DFT results

crystal	symmetry	measured	theory	calculated bandgap [eV]
Na2W4O13	Cm	Na2W4O13 (P-1): band gap = 3.1 eV	HSE	2.4
Li2CuVO4	Pmn21	-	DD-r²SCANH with spin-orbit coupling	3.1
TlGaTe2	I4/mcm	band gap = 1.2 eV (indirect)	HSE	0.9
Tl3FeCl5	Cmcm	-	r²SCAN+U+rVV10	3.0
Cs3Y7Se12	Pnnm	-	r²SCAN+rVV10	1.8
beta-GaSe	-	band gap = 2.0 eV	DD-r²SCANH with spin-orbit coupling	2.0
Ba2MnIF5	C2/m	-	HSE	5.2
Ag3TaS4	Pmn21	-	HSE	2.3
BeSO4	Cc	-	HSE	8.8
Mg3(O2)4	R-3m	-	HSE	0.1
Na5I4Cl	Cmc21	-	GGA-PBE	3.5
PdTeBr	C2/m	-	r²SCAN+rVV10	0.7